| formula | symmetry | case | functional | remark | result | measured |
|---|---|---|---|---|---|---|
| PdNiZn2 | Pmmm | +1.2% shear strain between [100] and [001] | PET-OMat-S (machine-learned potential) | - | wavenumber of the lowest-lying optical phonon at the Brillouin zone centre (negative if imaginary) 126.6 1/cm | - |
| NaYNi4Si2 | P-6m2 | - | PET-OMat-S (machine-learned potential) | - | elastic stiffness constant C44 17.51 GPa; Poisson's ratio (Hill) 0.262; polycrystalline longitudinal sound velocity 4.642 km/s; transverse elastic wave velocity in the polycrystal 2.637 km/s; Debye characteristic temperature from elastic data 342.1 K | - |
| Nb2WVO8 | Cmm2 | - | DFT-PBEsol | not the ground state | total magnetic moment per atom 0.19 μB/atom | - |
| Fe4CoNi | Pm | - | DFT-PBEsol | - | lattice constant a 2.419 Å; b-axis length 3.963 Å; lattice constant c 6.847 Å; crystal density 8.625 g/cm^3; mean distance to the closest neighbouring atom 2.408 Å; conventional unit-cell parameter β 90.23 deg | - |
| ZrTaGe2 | Pmmm | - | DFT-r2SCAN | - | calculated E_gap 0.00 eV | - |
| tetragonal tungsten disilicide | I4/mmm | -1% biaxial strain in the (001) plane | DFT-PBEsol | - | cell volume per atom 13.2 A^3/atom | unstrained WSi2 (I4/mmm): volume = 13.48 Å³/atom (diffraction) |
| ZrIn3N4 | Pm-3m | - | MACE-MPA-0 (machine-learned potential) | - | bulk modulus B 158 GPa | - |
| TiNbO4 | P-4m2 | - | DFT-PBEsol | - | total magnetic moment per atom 0.15 μB/atom | - |
| 4H-SiC | P63mc | -0.8% biaxial strain in the (0001) plane | DFT-r2SCAN | - | strain energy 2.689 meV atom⁻¹; average in-plane stress (tensile positive) -5.197 GPa | - |
| titanium dioxide | P2_1/c | on the lattice of HfO2 | DFT-PBEsol | - | direction-averaged hole mass mh (harmonic mean) 1.871 mₑ | unstrained TiO2 (anatase, I41/amd): hole mass = 0.8 m_e |
| CrMoN2 | Cm | +1.2% biaxial strain in the (100) plane | SCAN | doubtful: the cells may differ in a second way, such as a distortion that only some of them made, so their differences needn't come from the stated change | DOS within ~0.4 eV of EF 0.492 states/eV per atom | - |
| Ba3BPO7 | P6_3mc | - | PBEsol+D3(BJ) | - | calculated lowest direct bandgap 3.619 eV | - |
| YAl6InN8 | C2/m | at 12 GPa | DFT (LDA) | - | direction-averaged hole mass mh (harmonic mean) 0.688 mₑ | - |
| titanium disulfide | P-3m1 | - | GFN1-xTB (tight binding) | doubtful: it relaxed to a cell whose proportions differ from the given one's by over 8% | DOS within ~0.2 eV of EF 0.361 states/eV per atom; average electron speed at the Fermi level 1.003 10⁵ m/s | - |
| spinel cadmium chromium sulfide | Fd-3m | spins alternating (001) planes | DFT-r2SCAN | - | total magnetic moment per atom 0.00 μB/atom | CdCr2S4 (spinel, Fd-3m): saturation moment per atom = 0.86 μB |
| SrHfFe2Ga10 | Pmmm | - | MACE-MPA-0 (machine-learned potential) | - | bulk modulus B 74 GPa | - |